DFT results

compound  space group  system  theory  remark  result  experiment
AlB2-type YB2  -  -  SG4  -  density of states within about 0.2 eV of the Fermi level 0.333 states/eV per atom; mean Fermi velocity 6.050 10⁵ m/s  -
SrSiO3  Pm-3m  Ag substituting for Sr, 1 in 8  DFT (r2SCAN)  -  lattice constant a 3.651 Å; mean distance from the doped site to its 12 nearest neighbours 2.594 Å; change in volume per atom -0.550 %  -
GeSi8C  Imm2  P substituting for Si (P_Si) (site 5 of 8), 1 in 40  DFT-PBEsol  -  density of states within about 0.4 eV of the Fermi level 0.142 states/eV per atom  -
chalcopyrite CuInS2  -  Ta substituting for Cu (Ta_Cu), 1 in 8  DFT (LDA)  doubtful: the moment doesn't fit the electron count, so bands are partly filled on this k-mesh  net spin moment of the cell 0.864 μB; largest spin moment on one atom 0.463 μB  -
InPd4Bi2Sb  Imm2  -  vdW-DF-cx  doubtful: it includes the strain energy of another functional's geometry  formation energy -0.31 eV/atom  -
Ru2AlSi  P4/mmm  Pt substituting for Ru (Pt_Ru), 1 in 16  DFT-PBEsol  doubtful  substitution energy -0.64 eV  -
β-HgS  F-43m  Pt substituting for Hg (Pt_Hg), 1 in 16  MACE-MPA-0 (machine-learned potential)  -  substitution energy 0.87 eV  -
Sr3CaPd4P4  Pmm2  -  DFT (r2SCAN)  -  density 5.481 g/cm³; mean distance to the nearest neighbour 2.653 Å; lattice constant a 4.387 Å; lattice constant b 8.245 Å; lattice constant c 7.141 Å; mean distance from Ca to its 10 nearest neighbours 3.215 Å  -
VNiP  P-62m  As substituting for P (As_P) (3-fold site), 1 in 9  DFT (r2SCAN)  -  substitution energy 1.17 eV  -
TaMoS2Se2  -  P substituting for S (P_S) (next to 2 Mo and 1 Ta) in a sheet, 1 in 12  DFT (r2SCAN)  doubtful  work function 5.74 eV  -
TiRu6Al5  C2/m  -  hybrid DFT (HSE06)  -  density of states within about 0.4 eV of the Fermi level 0.552 states/eV per atom  -
CaV2O6  C2/m  -  DFT (LDA)  -  theoretical widest gap near the Fermi level 2.774 eV; theoretical gap between filled and empty levels 2.774 eV  -
MgYNi2Si2  P-3m1  (10-10) surface plane, 7.0 Å film  DFT (r2SCAN)  -  work function 4.69 eV  -
TiO2-II  -  Cu substituting for Ti (Cu_Ti), 25% Cu  DFT-PBEsol  -  theoretical widest gap near the Fermi level 1.841 eV; theoretical gap between filled and empty levels 0.000 eV  TiO2 (Pbcn): band gap 3.18 eV (powder, nanostructure, valence-loss EELS and UV-VIS diffuse reflectance)
AgCuAl2  P3m1  Zn substituting for Al (Zn_Al) (next to 3 Ag and 9 Al), 1 in 18  hybrid DFT (HSE06)  -  substitution energy 0.06 eV  -
Y3CoTe  P21/m  (010) surface plane, 7.8 Å film  vdW-DF-cx  -  work function 2.25 eV  -
HfNiAl  P-62m  neutral vacant Hf site (Va_Hf), 27-atom cell, from the pure elements  DFT (r2SCAN)  -  formation energy 3.54 eV  -
HfSeTe  P2/m  -  r2SCAN+D3(BJ)  -  volume 28.1 Å³/atom  -
Sc4FeIn3  P4/mmm  -  DFT (r2SCAN)  doubtful  spin polarisation near the Fermi level -36.66 %  -
Zn2GaPN4  I-4  (100) surface plane, 4.5 Å film  HSEsol  -  theoretical smallest direct gap 2.152 eV  -
Cu2ZnGeTe3Se  Cm  -  DFT (r2SCAN)  -  formation energy -0.27 eV/atom  -
HgZn4S2Te3  Cm  (010) surface plane, 6.2 Å film  vdW-DF3-opt1  -  ionization energy 5.55 eV  -
Cd2ZnSeTe2  I-4m2  (100) surface, 4.4 Å film  GLLB-SC  -  theoretical band gap 3.13 eV  -
MgAu6In  P-6m2  neutral N interstitial, 24-atom cell  DFT (r2SCAN)  -  density of states within about 0.4 eV of the Fermi level 0.272 states/eV per atom  -
Fe5GaGe2  I4/mmm  neutral vacant Fe site (Va_Fe) (next to 8 Fe), 32-atom cell, from the pure elements  DFT (r2SCAN)  doubtful: it includes the strain energy of another functional's geometry  formation energy 1.53 eV  -
Cu4MnSe4  I-42m  (001) surface plane, 5.6 Å film  DFT-PBEsol  -  surface energy 0.70 J/m2  -
CuInTe2  I-42d  Tl substituting for In, 1 in 10  r2SCAN+D3(BJ)-ATM  -  substitution energy 0.79 eV  -
AlVO4  Pnc2  neutral vacant O site (Va_O) (next to 1 Al and 1 V), 24-atom cell  DFT (r2SCAN)  -  net spin moment of the cell 2 μB; largest spin moment on one atom 0.785 μB  -
PtV2S6  C2/m  two-dimensional crystal, 2 layers  rVV10  -  cleavage energy 0.51 J/m2  -
Sc6Zn2Cd3Si  Amm2  -  DFT-PBEsol  -  density of states within about 0.4 eV of the Fermi level 0.786 states/eV per atom; energy of mixing from Sc6Zn5Si and Sc6Cd5Si in the Cmmm structure 18.70 meV/atom  -
InGaS3  P61  neutral vacant S site (Va_S) (site 1 of 3), 30-atom cell, from the pure elements  hybrid DFT (HSE06)  -  formation energy 2.43 eV  -
NaCdSb  P4/nmm  neutral Cd-on-Sb antisite defect (Cd_Sb), 24-atom cell, from the pure elements  hybrid DFT (HSE06)  doubtful: it includes the strain energy of another functional's geometry  formation energy 1.84 eV  -